H3BO3 (P32): theory against experiment

### Volume
| source | value | notes |
|---|---|---|
| measured | 9.79 Å³/atom | 297 K, diffraction |
| r2SCAN+rVV10 | 8.71 Å³/atom | calculated |